First-principles data

According to r2SCAN+D3(BJ)-ATM, the (001) surface of Mg4Zn3O7 (space group C2/m) (13.4 Å film) has an electron affinity of 3.25 eV. According to PET-MAD-S 1.6 (machine-learned potential), Sb substituting for Si in CrB-type CaSi (space group Cmcm) (1 in 16) has a substitution energy of -0.45 eV. According to r²SCAN, Ni3S2 (space group R32) has a density of states within about 0.2 eV of the Fermi level of 0.387 states/eV per atom. Experiment gives MnBi (P63/mmc) a net moment of 2.05 μB/atom (at 5 K, by magnetometry, on a single crystal). According to LDA, MnBi (space group P63/mmc) has a net moment of 1.61 μB/atom. In the lab, NaCrS2 (R-3m) shows a volume of 17.67 Å³/atom (4 K, diffraction). According to SevenNet-l3i5 (machine-learned potential), O3-type sodium chromium disulfide (space group #166) has a volume of 18.1 Å³/atom. At the PBE level, B11 TiAu (space group #129) shows a density of states within about 0.4 eV of the Fermi level of 0.621 states/eV per atom. According to optB86b-vdW, tetragonal Co₂ZrSi₂ (space group #139) (remark: doubtful: it includes the strain energy of another functional's geometry) has an energy of formation of -0.82 eV/atom. According to PBEsol, In2Si2O7 (space group C2/m) has a mean electron mass of 0.35 m_e.